First-principles data

Bi₃SbTe₆ in P2₁/m, No. 11 | HISS | calculated Eg 1.10 eV
SnTi₂O₆ in P-31m, No. 162, (10-10) facet, film 13.0 angstroms in thickness | DFT-LDA | calculated Eg 1.47 eV
CsNaHgTe2 in I-4m2, (100) surface, 7.1 Å film | GW (G0W0 from r2SCAN) | calculated Eg 2.21 eV
WSTe in Pmma, sheet, 1 layer | HSE06+D3 | calculated Eg 1.80 eV
Hg₂CuBSe₃S in P1, No. 1 | r²SCAN | calculated Eg 0.16 eV
ordered Sn₀.₆Ge₀.₄SSe in Cm, No. 8 | HISS | calculated Eg 1.20 eV
Bi₂ZnCaBa in Cmc2₁, No. 36, (100) facet, film 7.1 angstroms in thickness | HSE | calculated Eg 0.62 eV
PdPtCo₂ in P4/mmm, No. 123, (110) facet, film 7.5 angstroms in thickness | GGA-PBEsol | calculated Eg 0.00 eV
ordered Al₀.₁₂₅In₀.₆₂₅Ga₀.₂₅Te₀.₅Se₀.₅ in Pm, No. 6 | HSE06+D3 | calculated Eg 0.81 eV
Al₂Rh in P-62m, No. 189, (10-10) facet, film 18.4 angstroms in thickness | HSE | calculated Eg 0.00 eV
MoSi2-type Au2Al in I4/mmm, (101) surface, 15.6 Å film | HSE | calculated Eg 0.00 eV; vs measured: bulk Au2Al (phase not stated): band gap 0 eV (metallic, no gap)
ScPt2Zn in P4/mmm, (110) surface, 9.3 Å film | r²SCAN | calculated Eg 0.00 eV
Mn₂TiO₆ in P-31m, No. 162 | PBEsol+DMFT (remark: not the ground state) | calculated Eg 2.08 eV
Mo₉W₂ in C2/m, No. 12 | DFT-LDA | calculated Eg 0.00 eV
Co₂Sb₃ in R-3c, No. 167, (10-11) facet, film 10.5 angstroms in thickness | HSE | calculated Eg 0.00 eV
Ga₂Se₅ in C2/m, No. 12, 2D form, number of layers: 1 | HSE06+D3 | calculated Eg 2.33 eV
SnZn₅Sc₆ in Cmmm, No. 65, (010) facet, film 7.1 angstroms in thickness | HSEsol | calculated Eg 0.00 eV
Nb₂SrO₆ in P-31m, No. 162 | vdW-DF3-opt1 | calculated Eg 3.73 eV; vs measured: Nb2SrO6 (P21/c): band gap 4.18 eV (powder, UV-vis diffuse reflectance absorption edge)
AlWMoTa in I4/mmm, No. 139 | GGA-PBEsol | calculated Eg 0.00 eV
FeZr₂Si₂ in P4/mbm, No. 127, (100) facet, film 12.3 angstroms in thickness | BEEF-vdW | calculated Eg 0.00 eV
Ag₂K₂GeSe₄ in Fddd, No. 70, (010) facet, film 10.2 angstroms in thickness | r²SCAN | calculated Eg 1.80 eV; vs measured: bulk Ag2K2GeSe4 (orthorhombic): band gap 2.0 eV
Pd₂Mo in Cmcm, No. 63, (100) facet, film 8.2 angstroms in thickness | DFT-LDA | calculated Eg 0.00 eV
TaWN in P4/nmm, (100) surface, 9.2 Å film | HSE12s | calculated Eg 0.00 eV
GaAlAs2 in P-3m1, (11-20) surface, 7.5 Å film | HSE | calculated Eg 0.00 eV
Sn₂InNi₈ in Immm, No. 71, (001) facet, film 5.5 angstroms in thickness | GGA-PBEsol | calculated Eg 0.00 eV
Ir₄Mg, (110)-oriented film, ≈13-Å-thick layer, film plane {210} in the underlying cubic frame, outermost Ir exchanged for Cu | HSE | calculated Eg 0.00 eV
CuCsF₃ in P4/mbm, No. 127, (100) facet, film 9.7 angstroms in thickness | r2SCAN+rVV10 | calculated Eg 0.81 eV
InCu₃ in P6₃/mmc, No. 194, (0001) facet, film 4.3 angstroms in thickness | r²SCAN | calculated Eg 0.00 eV
In₄ZnP₄S in R3m, No. 160, (11-20) facet, film 8.2 angstroms in thickness | HSE12s | calculated Eg 1.99 eV
ordered CdS₀.₂Se₀.₄Te₀.₄ in Cm, No. 8 | mBEEF | calculated Eg 1.04 eV
W₂VTa₃ in P4/mmm, No. 123 | GGA-PBEsol | calculated Eg 0.00 eV
Sc₂GeTe in R3m, No. 160 | r²SCAN | calculated Eg 0.00 eV